DFT (LDA) gives SnGe4C [Cm] a density of electronic states g(E) within roughly 0.2 eV on either side of the Fermi level of 0.099 states/eV per atom.
DFT (LDA) gives Pb₃S₂Se₄Zn₃ [P3m1, trigonal] a volume of 26.6 A^3/atom.
rev-vdW-DF2 gives Mo₂S₈Sn [C2/m, monoclinic] a volume of 21.3 A^3/atom.
WC gives Ca₃O₄Pb [Pm3̄m, cubic] a bulk modulus K of 111 GPa.
DFT-PBEsol gives Al₂FeV [Cmme, orthorhombic] a volume of 12.9 A^3/atom.
MACE-MPA-0 (machine-learned potential) gives NbSn₂ [P6₄22, hexagonal] a volume of 20.6 A^3/atom. As measured, NbSn2 (Fddd) has a volume of 22.12 Å³/atom (diffraction).
LDA (VWN) gives Mo₃S₆Se₂W [Imm2, orthorhombic] a calculated lowest direct band-gap energy E_dir of 1.105 eV.
evGW0@PBEsol predicts that AgAl₂LiSe₈Sn₂ [Imm2, orthorhombic] has a calculated lowest direct band-gap energy E_dir of 0.708 eV and a median photon energy hν for optical transitions of 5.089 eV.
HSE06+D3 gives C₂H₈CdI₂N₄O₂ [P2₁/c, monoclinic] a calculated lowest direct band-gap energy E_dir of 4.100 eV.
PET-MAD-S 1.6 (machine-learned potential) predicts that S₄Te₂Ti₃ [P3m1, trigonal] (remark: doubtful: it includes the strain energy of another functional's geometry) has an enthalpy of formation of -1.30 eV per atom.
r2SCAN+SOC gives Ag₅MgSr [I4̄m2, tetragonal] (biaxial ε_∥ = +0.5%, (001) plane) a calculated E_g of 0.00 eV.
MACE-MPA-0 (machine-learned potential) gives O₆PtY₂Zn [R3̄, rhombohedral] (remark: without LO-TO splitting) a highest Γ-point phonon frequency of 608 cm-1.